- HfSnGeSi3N8 (Pm), at 6 GPa: PBE average volume per atom 12.3 Å3/atom
- W7Co intermetallic (Im-3m): LAK (remark: doubtful) average volume per atom 16.0 Å3/atom
- CdGeN2 (P3m1): PBE average volume per atom 14.4 Å3/atom
- magnesium cadmium zinc selenide MgCdZnSe3 (P3m1): WC average volume per atom 26.0 Å3/atom
- magnetite (triiron tetraoxide), at 8 GPa: PET-OMat-S (machine-learned potential) average volume per atom 10.9 Å3/atom; vs experimental value: Fe3O4 (Fd-3m) at ambient pressure: volume 10.51 Å³/atom (14 K, diffraction)
- B2 cobalt monoaluminide, at 6 GPa: PBE average volume per atom 11.3 Å3/atom
- Sr4Bi2PN (Amm2): PBE average volume per atom 31.4 Å3/atom
- cesium copper oxide Cs3CuO (P63/mmc), -0.5% uniaxial strain along [1-100]: PBE+D3(BJ) average volume per atom 37.1 Å3/atom
- GeSi2C2 (R3m): rev-vdW-DF2 average volume per atom 12.7 Å3/atom
- zinc blende aluminium antimonide, +3% biaxial strain in the (111) plane: PBE average volume per atom 31.8 Å3/atom; vs experimental value: unstrained AlSb (F-43m): volume 28.86 Å³/atom (diffraction)
- HfZrSe3Te (P3m1), +1% biaxial strain in the (0001) plane: rev-vdW-DF2 average volume per atom 26.7 Å3/atom
- cesium lutetium manganese oxide CsLuMn2O6 (P-6m2), at 3 GPa: PBE average volume per atom 12.7 Å3/atom
- Hf2Zr2CN3 (Imm2), -1% biaxial strain in the (010) plane: PET-OMAD-S (machine-learned potential) average volume per atom 11.6 Å3/atom
- LuNbO4 (P21): MACE-MPA-0 (machine-learned potential) average volume per atom 12.0 Å3/atom
- magnesium cadmium telluride Mg2Cd3Te5 (R3m), -2% uniaxial strain along [0001]: r2SCAN average volume per atom 34.3 Å3/atom
- L12 NiAu3 (Pm-3m): PBEsol average volume per atom 15.4 Å3/atom
- Mo2C (Pbcn), at 7.5 GPa: PBEsol average volume per atom 11.9 Å3/atom
- A15 Ta3Ge (Pm-3n): PBE average volume per atom 17.3 Å3/atom
- silver antimonide Ag3Sb (P-6m2), +1% biaxial strain in the (0001) plane: PBEsol average volume per atom 19.4 Å3/atom; vs experimental value: unstrained Ag3Sb (Pmm2): volume 18.69 Å³/atom (diffraction)
- titanium(IV) oxide(B): Buckingham (force field) average volume per atom 11.9 Å3/atom; vs experimental value: TiO2 (P42/mnm): volume 10.40 Å³/atom (diffraction)
- CoFe intermetallic (Imma), started as Imma: PET-OMat-S (machine-learned potential) average volume per atom 11.4 Å3/atom; vs experimental value: CoFe (Pm-3m): volume 11.66 Å³/atom (diffraction)
- cobalt nickel antimonide CoNiSb6 (C2/m), -2% biaxial strain in the (001) plane: PBEsol average volume per atom 23.1 Å3/atom
- Co2Ti2SiGe (P-6m2): PBE average volume per atom 13.7 Å3/atom
- LuZn3PAs2 (P-6m2), -1% uniaxial strain along [0001]: PBEsol+U average volume per atom 24.0 Å3/atom
- K2NaCl3 (P-3m1), -0.75% biaxial strain in the (0001) plane: MACE-MPA-0 (machine-learned potential) average volume per atom 29.1 Å3/atom
- C3Si7 (Imm2): GFN1-xTB (tight binding) (remark: doubtful: it relaxed to a cell whose proportions differ from the given one's by over 8%) average volume per atom 15.0 Å3/atom
- GeSi3 (P-3m1): GFN1-xTB (tight binding) average volume per atom 22.6 Å3/atom
- magnesium beryllium zinc selenide MgBe2Zn3Se6 (P31m): PET-OMat-S+D3(BJ) (machine-learned potential) average volume per atom 21.0 Å3/atom
- cadmium zinc oxide CdZnO2 (R-3m): MACE-MPA-0 (machine-learned potential) average volume per atom 11.8 Å3/atom
- Ga2PAs (P-4m2): PBE average volume per atom 22.3 Å3/atom
- WGa4 (Immm): PBE average volume per atom 17.7 Å3/atom
- iron cobalt nickel boride FeCo2NiB2 (Cm), +1% biaxial strain in the (010) plane: PET-OMat-S (machine-learned potential) average volume per atom 8.9 Å3/atom